Calculated properties

Sc3AlO6 (R3)
functional: SevenNet-l3i5 (machine-learned potential)
average volume per atom: 11.1 Å³ per atom

Ge11Si (Cm)
functional: r²SCAN
average volume per atom: 22.6 Å³ per atom

Fe2C (Pnnm), no spin
functional: PBEsol
average volume per atom: 8.8 Å³ per atom

Li2Ga2Se3S (Cm), +1% biaxial strain in the (001) plane
functional: PBEsol
average volume per atom: 22.2 Å³ per atom

HfGa (P-6m2)
functional: PET-OMat-S (machine-learned potential)
average volume per atom: 19.5 Å³ per atom
experiment: HfGa (Pbcm): volume = 18.35 Å³/atom (diffraction)

K2BiSbO6 (Fm-3m), at 9 GPa
functional: PBE
average volume per atom: 13.4 Å³ per atom

Ca6GaN5 (P6_3/mcm)
functional: r²SCAN+D3(BJ)
average volume per atom: 17.0 Å³ per atom

rhombohedral scandium trifluoride (R-3c)
functional: PBE
average volume per atom: 16.8 Å³ per atom
experiment: ScF3 (Pm-3m): volume = 16.15 Å³/atom (300 K, diffraction)

Ti2TaNbCo8 (R3m)
functional: r²SCAN
average volume per atom: 12.2 Å³ per atom

Sr2Ca2As2O (Cmm2)
functional: PBEsol
average volume per atom: 24.5 Å³ per atom

WN (tungsten mononitride) (P6_3/mmc), +1.5% uniaxial strain along [1-100]
functional: PBE
average volume per atom: 10.3 Å³ per atom
experiment: unstrained WN (P-6m2): volume = 10.23 Å³/atom (diffraction)

C (R-3m), +0.5% uniaxial strain along [1-100]
functional: GFN1-xTB (tight binding)
average volume per atom: 8.7 Å³ per atom
experiment: unstrained C (Fd-3m): volume = 5.67 Å³/atom (303 K, diffraction)